DFT results

With DFT-r2SCAN, we obtain for Au3 In6 Sr1 (P2_1/m) a calculated band-gap energy of 0.0 eV.
With r²SCAN shifted to the HSE06 gap, we obtain for Ni2 Rb1 S3 (R-3m) a calculated offset of the absorption onset above the band gap of 0.06 eV, a photon energy hν at the 10 per micron onset of direct absorption of 1.77 eV, a 589 nm absorption coefficient due to k-conserving transitions of 15 per μm and an ideal solar cell efficiency for a 0.5 μm thick absorber with direct absorption only of 30.2 %.
With DFT-r2SCAN, we obtain for Rb3Ag2SrF9 (C2/m) a m_e* (13° from a*) of 2.1 mₑ, an electron effective mass along b of 6.9 mₑ and a m_e* at 13° from c of 14 mₑ.
Calculations on Ru2 Sc1 Si2 (Pbcm) with DFT-r2SCAN yield a formation energy per atom of -0.9 eV per atom.
Calculations on Er1 Mn12 (I-4m2) with DFT-r2SCAN yield a bare intraband plasma frequency ħω_p of 1.25 eV, a lowest of the three principal unscreened plasma energies of 0.86 eV, a lowest bulk plasmon energy of 13.38 eV, a solar absorptance of an opaque sample of 47 %, a fraction of daylight transmitted by a 10-nm-thick film of 28 % and a spectral extent of optical hyperbolicity of 0.00 eV.
Calculations on Ni5 Pr1 (P6/mmm) with DFT-r2SCAN (remark: metallic, and in good metals electrons carry most of the heat) yield a B/G ratio of 2.24, a speed of sound (longitudinal) of 5.30 km s⁻¹, a transverse acoustic velocity of 2.80 km s⁻¹, a mean sound velocity v_m of 3.13 km s⁻¹, a T_Debye of 388 K and an amorphous limit of the lattice thermal conductivity of 1.1 W/m-K. Experimentally, it has a Debye temperature of 230 K (hexagonal).
With DFT-HSE06, we obtain for Ca1 Cu2 O4 Sr1 (Amm2) a largest unsigned sphere-projected magnetic moment among copper sites of 0.67 Bohr magnetons.
Calculations on Ba5 F1 O15 Re3 (P6_3cm) with r²SCAN shifted to the HSE06 gap yield a refractive index perpendicular to the c axis at 589 nm of 2.06 and a refractive index at 589 nm for light polarized along c of 1.97.
With DFT-r2SCAN, we obtain for Al2 La8 Si1 (C2/m) a bare intraband plasma frequency ħω_p of 2.22 eV, a lowest of the three principal unscreened plasma energies of 1.84 eV, a lowest bulk plasmon energy of 11.61 eV, a negative of the ratio of the real to the imaginary part of the permittivity at 633 nm of 0.28, a solar absorptance of an opaque sample of 36 % and a fraction of daylight transmitted by a 10-nm-thick film of 20 %.
Calculations on N4 Si1 Ti3 (Pm-3m) with DFT-r2SCAN yield an imaginary dielectric function ε_2 (interband only) at 0.5 eV of 85, an imaginary dielectric function ε_2 (interband only) at 0.75 eV of 23, an imaginary dielectric function ε_2 (interband only) at 1 eV of 14, an imaginary dielectric function ε_2 (interband only) at 1.25 eV of 10, an imaginary dielectric function ε_2 (interband only) at 1.5 eV of 8.5 and an imaginary dielectric function ε_2 (interband only) at 2 eV of 6.4.
With DFT-r2SCAN, we obtain for Ge2 Ir4 Sc1 (P4_2/mnm) a Sc 3d projected DOS at the Fermi level (states/eV per Sc atom) of 0.29, an Ir 5d projected DOS at the Fermi level (states/eV per Ir atom) of 0.61, a Ge 4s projected DOS at the Fermi level (states/eV per Ge atom) of 0.025 and a Ge 4p projected DOS at the Fermi level (states/eV per Ge atom) of 0.13.
Calculations on Tl2Ca3Cl8 (C2/m) with r²SCAN+rVV10 yield an energy separation between the two highest valence bands of 0.03 eV.
With r²SCAN+U, we obtain for Cr3 F12 Mg1 Tl2 (R-3m) an average QTAIM charge of Tl of 0.91 e, an average QTAIM charge of Mg of 1.80 e, an average QTAIM charge of Cr of 1.94 e and an average QTAIM charge of F of -0.79 e.
With r²SCAN+rVV10, we obtain for C6H8Br2HgN2 (P-1) a K_0 of 12 GPa.
With DFT-r2SCAN, we obtain for C2 Co1 Pa2 (I4/mmm) an average interband ε₂ between 800 and 2500 nm of 23.
With DFT-r2SCAN, we obtain for AgZn2Al (Pmm2) an Ag 4d projected DOS at the Fermi level (states/eV per Ag atom) of 0.052, a Zn 3d projected DOS at the Fermi level (states/eV per Zn atom) of 0.009 and an Al 3p projected DOS at the Fermi level (states/eV per Al atom) of 0.27.
With DFT-r2SCAN, we obtain for Ca1 K2 O7 P2 (P2_1/c) an electron effective mass at 4° from the normal to the ab plane of 0.52 mₑ, an electron effective mass along b of 0.56 mₑ and a m_e* (4° from [100]) of 0.58 mₑ.
Calculations on Cu1 Hg1 I1 S1 (Pna2_1) with r²SCAN+rVV10 yield an average QTAIM charge of Cu of 0.48 e, an average QTAIM charge of Hg of 0.52 e, an average QTAIM charge of S of -0.57 e and an average QTAIM charge of I of -0.43 e.
With DFT-r2SCAN, we obtain for Ag2 Ba1 O2 (I4_1/amd) an energy separation between the two highest valence bands of 0.00 eV.
With DFT-r2SCAN, we obtain for Y5ScRu6 (Immm) a product of resistivity and electron mean free path along the least favourable axis of 10.3 ×10⁻¹⁶ Ω m².
Calculations on Cu4 Pt5 W1 (P4/mmm) with DFT-r2SCAN (remark: metallic, and in good metals electrons carry most of the heat) yield a B/G ratio of 2.78, a speed of sound (longitudinal) of 4.44 km s⁻¹, a transverse acoustic velocity of 2.19 km s⁻¹, a mean sound velocity v_m of 2.46 km s⁻¹, a T_Debye of 305 K and an amorphous limit of the lattice thermal conductivity of 0.85 W/m-K.
Calculations on Ag1 Dy1 S4 Zr1 (Imma) with r²SCAN shifted to the HSE06 gap yield a n_a(589 nm) of 2.99, a n_b(589 nm) of 2.98 and a refractive index at 589 nm for light polarized along c of 3.03.
Calculations on Au1 H1 S1 (Aem2) with r²SCAN+rVV10 shifted to the HSE06 gap yield a long-wavelength index of refraction of 2.49, an optical permittivity ε_opt of 6.20, a 589 nm refractive index of 2.69, a long-wavelength birefringence of 0.335, a birefringence Δn at 589 nm of 0.547 and a photon energy hν at the 1 per micron onset of direct absorption of 2.60 eV.
Calculations on Ga1 In15 Sn4 (P4/mmm) with DFT-r2SCAN yield an imaginary dielectric function ε_2 (interband only) at 3 eV of 5.5 and an imaginary dielectric function ε_2 (interband only) at 5 eV of 1.1.
Calculations on Al1 Br1 Cl4 Sn1 (C2/m) with r²SCAN+rVV10 yield a formation energy per atom of -1.5 eV per atom.
With DFT-r2SCAN, we obtain for L12 ErPt3 an average QTAIM charge of Er of 1.72 e and an average QTAIM charge of Pt of -0.57 e.
Calculations on Ga4 Ni1 Sr2 Zn3 (P-4m2) with DFT-r2SCAN yield an electron occupation of the 3d subshell per nickel atom of 8.9, an occupied Ni 3d band center relative to the Fermi level of -1.54 eV, an electron occupation of the 3d subshell per zinc atom of 9.9, an occupied Zn 3d band center relative to the Fermi level of -7.55 eV, an electron occupation of the 4s subshell per gallium atom of 1.5 and an occupied Ga 4s band center relative to the Fermi level of -6.27 eV.
Calculations on Cl5 H1 Na6 (C2/m) with DFT-r2SCAN yield a DOS effective mass m_d* of the conduction band of 2.6 mₑ, an effective DOS N_c (T = 300 K) of 1.1e+20 cm^-3, an energy difference between the first and second conduction bands of 0.89 eV, a m_h* of 8.7 mₑ, a hole DOS effective mass of 9.7 mₑ and an effective valence band density of states (300 K) of 7.6e+20 cm^-3.
Calculations on Sc6MnSn2 (P-62m) with DFT-r2SCAN yield a cell volume per atom of 23 A^3/atom.
With DFT-r2SCAN, we obtain for Cr3 Na4 Ni1 Se8 (R-3m) a Drude plasma frequency of 0.89 eV, a √⟨v_F²⟩ of 2.36 ×10⁵ m/s, a λ × ρ_0 of 160 ×10⁻¹⁶ Ω m², a min. plasma freq. of 0.46 eV, a maximum plasma frequency of 1.04 eV and a ρ × λ (best axis) of 119 ×10⁻¹⁶ Ω m².
With DFT-r2SCAN, we obtain for Al4 Hf1 Rh5 (P4/mmm) a reflectivity (450 nm) of 44 %, a reflectivity (550 nm) of 49 %, a reflectivity (633 nm) of 55 % and a reflectivity (650 nm) of 56 %.
Calculations on Cl1 K3 O1 S3 W1 (Pca2_1) with r²SCAN+rVV10 yield a cell volume per atom of 26 A^3/atom. Experimentally, it has a volume of 27.15 Å³/atom (diffraction).